Ti6Pd7Al16 (space group Fm-3m) by r²SCAN => formation energy -0.68 eV per atom
ordered Ba0.5Ca0.5Te2 (space group P4/nbm) by r²SCAN+rVV10 => formation energy -1.33 eV per atom
ZnAs2 (space group I41/amd) by r²SCAN+rVV10 => formation energy -0.12 eV per atom [measured: ZnAs2 (P21/c): formation enthalpy = -7.6 kcal/mol (298 K)]
Ba2HOI (space group Cmme) by r²SCAN+rVV10 => formation energy -2.06 eV per atom
Ag2HgGeSe3S (space group P1) by r²SCAN+rVV10 => formation energy -0.25 eV per atom
Cu2MnGeTe4 (space group I-42m) by r²SCAN => formation energy -0.23 eV per atom
Fe2TcAl (space group Fm-3m) by r²SCAN => formation energy -0.11 eV per atom
Er2RuIr3 (space group P63/mmc) by r²SCAN => formation energy -0.82 eV per atom
Fe3Si (space group Fm-3m) by OFR2 => formation energy -0.29 eV per atom [measured: formation enthalpy = -81 kJ/mol]
Fe3Al3Ge2 (space group P-1) by r²SCAN => formation energy -0.03 eV per atom
Ti5TaOs4 (space group P4/mmm) by r²SCAN => formation energy -0.64 eV per atom
Nowotny–Juza LiCdP by r²SCAN => formation energy -0.57 eV per atom
NaAl(CO3)(OH)2 (space group Imma) by r²SCAN => formation energy -1.97 eV per atom [measured: formation enthalpy = -2.035 eV/atom (powder, 298 K, HCl solution calorimetry)]
Sr2Au3Ga5 (space group Ibam) by r²SCAN => formation energy -0.62 eV per atom
GeAs2S6 (space group R3) by r²SCAN+rVV10 => formation energy -0.03 eV per atom
NiAs-type TiSb by rev-vdW-DF2 => formation energy -0.48 eV per atom [measured: formation enthalpy = -140.6 kJ/mol (combustion calorimetry)]
NaBaBS3 (space group C2/m) by r²SCAN+rVV10 => formation energy -1.50 eV per atom
CaSb2Te4 (space group P-1) by r²SCAN+rVV10 => formation energy -0.61 eV per atom
GaF3 (space group R-3c) by r²SCAN => formation energy -2.90 eV per atom [measured: formation enthalpy = -1163 kJ/mol (298 K)]
ThCr2Si2-type SrCo2Si2 by r²SCAN => formation energy -0.46 eV per atom
Li2PdP2O7 (space group Imma) by HSE06 => formation energy -2.11 eV per atom
Ti6GaSb (space group Pm-3) by r²SCAN => formation energy -0.38 eV per atom
Chevrel-phase NaMo6Se8 by PBEsol => formation energy -0.62 eV per atom
Hf6RuGa2 (space group P-62m) by r²SCAN => formation energy -0.43 eV per atom
LiScO2 (space group P4/nmm) by r²SCAN => formation energy -3.04 eV per atom
CsCl-type CsI by r²SCAN => formation energy -1.78 eV per atom [measured: formation enthalpy = -347 kJ/mol (CsCl type)]
CaNi2F6 (space group P-31m) by r²SCAN+U => formation energy -2.94 eV per atom
POBr3 (space group Pnma) by HSE06+D3 => formation energy -0.82 eV per atom [measured: formation enthalpy = -109.6 kcal/mol (298 K)]
Ti4CN2 (space group Cmcm) by r²SCAN => formation energy -1.43 eV per atom
Y4GeS3 (space group R-3m) by PBEsol => formation energy -1.85 eV per atom
α-PbO2-type CaCl2 by r²SCAN => formation energy -2.74 eV per atom [measured: CaCl2 (deformed rutile, Pnnm): formation enthalpy = -796 kJ/mol (298 K)]
AgFeF5 (space group C2/c) by r²SCANh => formation energy -2.15 eV per atom